DFT results

PBE predicts that AlBaNaF6 (#216) has a cell volume per atom of 15 A^3/atom. Measurements on AlBaNaF6 (Pna21) find a volume of 13.93 Å³/atom (diffraction).

r2SCAN+rVV10 predicts that B14Se5 (#8) has a cell volume per atom of 13 A^3/atom.

PBE+U predicts that VLaO3 (#166) has a cell volume per atom of 12 A^3/atom. Experimentally, VLaO3 (Pnma) has a volume of 12.11 Å³/atom (diffraction).

r2SCAN gives CaBe2P2 (P-3m1) a cell volume per atom of 16 A^3/atom.

r2SCAN gives BeFeMo (#63) a cell volume per atom of 12 A^3/atom.

r2SCAN predicts that PbTl4Na3 (#122) has a cell volume per atom of 28 A^3/atom.

r2SCAN predicts that MnMoP (#189) has a cell volume per atom of 13 A^3/atom.

HSE06 predicts that LiCrS (F-43m) has a cell volume per atom of 16 A^3/atom.

r2SCAN predicts that Fe10B3 (C2/c) has a cell volume per atom of 10 A^3/atom.

r2SCAN+rVV10 gives ClF (#14) a cell volume per atom of 18 A^3/atom.

r2SCAN predicts that VOF3 (#82) has a cell volume per atom of 13 A^3/atom. In the lab, VOF3 (P21/c) shows a volume of 13.02 Å³/atom (183 K, diffraction).

r2SCAN predicts that Co3ScC (#221) has a cell volume per atom of 11 A^3/atom.